{"formula": "tetragonal Cs2PdCl4 (cesium tetrachloropalladate(II))", "sg": "P4/mmm, #123", "xc": "PBE", "theoretical minimum direct energy gap [eV]": 1.70}
{"formula": "hexagonal As1 Dy5 Ge3", "sg": "P63/mcm, #193", "xc": "PBE", "V/N [Å^3/atom]": 24.2}
{"formula": "monoclinic CoMn2F6 (cobalt manganese fluoride)", "sg": "P2/m, #10", "xc": "r²SCAN+U", "mass per unit volume [g/cc]": 4.15, "energy above the convex hull of competing phases [meV/atom]": 32}
{"formula": "monoclinic SrO2 (strontium peroxide)", "sg": "C2/c, #15", "xc": "HSE06", "theoretical energy band gap [eV]": 5.32}
{"formula": "orthorhombic B1 Bi1 Cu2 S4", "sg": "Ama2, #40", "xc": "PBE", "mass per unit volume [g/cc]": 5.49, "energy above the convex hull of competing phases [meV/atom]": 49, "cohesive energy per atom [eV per atom]": 3.78}
{"formula": "hexagonal LiSrP (lithium strontium phosphide)", "sg": "P-6m2, #187", "xc": "r²SCAN+rVV10", "V/N [Å^3/atom]": 22.3}
{"formula": "Pd2CuGa", "sg": "Fm-3m", "xc": "r2SCAN", "total magnetic moment per atom [μB per atom]": 0.00}
{"formula": "trigonal ordered HfTe0.5S1.5", "sg": "P3m1, #156", "xc": "r2SCAN", "mass per unit volume [g/cc]": 6.26, "energy above the convex hull of competing phases [meV/atom]": 34, "cohesive energy per atom [eV per atom]": 5.54, "Fermi-level density of states [per eV per atom]": 0.14}
{"formula": "cubic Be2C (beryllium carbide)", "sg": "Fm-3m, #225", "xc": "diffusion Monte Carlo on cohesion (with LDA's fixed nodes, against r²SCAN)", "cohesive energy correction ΔE_coh from diffusion quantum Monte Carlo [eV per atom]": -0.32}
{"formula": "triclinic Cl4 O4 S3", "sg": "P1, #1", "xc": "r²SCAN+D3", "mass per unit volume [g/cc]": 1.88}
{"formula": "RbNi3AlO8", "sg": "R-3m", "xc": "r²SCAN+rVV10", "V/N [Å^3/atom]": 13.8}
{"formula": "tetragonal Mn-Co-Al compound MnCoAl2", "sg": "I4/mmm, #139", "xc": "r2SCAN", "remark": "the magnetic order is undecided", "highest magnetic moment on any atom [μB]": 3.12, "saturation magnetisation μ_0M_s [T]": 0.00, "magnitude of the spin polarization at the Fermi level [%]": 0.0, "energy advantage of parallel spin alignment over the best alternative arrangement [meV per magnetic atom]": -46}
{"formula": "hexagonal europium hydroxide", "case": "U: 5, valence: 3", "xc": "r²SCAN+U, with Eu³⁺ and U = 5 eV", "r2SCAN+U band gap including 4f electrons [eV]": 2.21}
{"formula": "triclinic Cl2 H2 O1 Se1", "sg": "P-1, #2", "xc": "r²SCAN+D4", "mass per unit volume [g/cc]": 2.59}
{"formula": "NaInSe2", "sg": "I-42d", "xc": "r²SCANh", "V/N [Å^3/atom]": 30.2, "experimental value": "NaInSe2 (R-3m): volume = 23.79 Å³/atom (diffraction)"}
{"formula": "tetragonal Cs2Li3InS4 (cesium lithium indium sulfide)", "sg": "I-42d, #122", "xc": "r2SCAN", "total magnetic moment per atom [μB per atom]": 0.00}
{"formula": "Ca2Lu2S5", "sg": "Amm2", "xc": "r²SCAN+rVV10", "first-step mass loss due to S release [%]": 3.3}
{"formula": "orthorhombic Co8H3 (cobalt hydride)", "sg": "Pbam, #55", "xc": "r2SCAN", "E_form [eV per atom]": 0.06}
{"formula": "hexagonal Lu1 O6 Rb3", "sg": "P63/m, #176", "xc": "r2SCAN", "theoretical minimum direct energy gap [eV]": 2.77}
{"formula": "orthorhombic TlAlF4 (thallium tetrafluoroaluminate)", "sg": "Cmc21, #36", "xc": "r2SCAN", "V/N [Å^3/atom]": 15.1, "experimental value": "TlAlF4 (P4/mmm): volume = 13.87 Å³/atom (diffraction)"}
{"formula": "monoclinic BaCdSb (barium cadmium antimonide)", "sg": "C2/m, #12", "xc": "r2SCAN", "mass per unit volume [g/cc]": 5.70, "energy above the convex hull of competing phases [meV/atom]": 23, "cohesive energy per atom [eV per atom]": 2.77}
{"formula": "tetragonal Na2BaAs2 (sodium barium arsenide)", "sg": "I4/mmm, #139", "xc": "HSE06", "theoretical minimum direct energy gap [eV]": 0.44, "mass per unit volume [g/cc]": 4.09, "energy above the convex hull of competing phases [meV/atom]": 16}
{"formula": "CsCo3Te3", "sg": "P63/m", "xc": "r²SCAN+rVV10", "highest magnetic moment on any atom [μB]": 1.91, "saturation magnetisation μ_0M_s [T]": 0.00, "energy advantage of parallel spin alignment over the best alternative arrangement [meV per magnetic atom]": -40.3}
{"formula": "orthorhombic Nd2SnS5 (neodymium tin sulfide)", "sg": "Pbam, #55", "xc": "r2SCAN", "remark": "4f levels left out", "theoretical energy band gap [eV]": 0.18}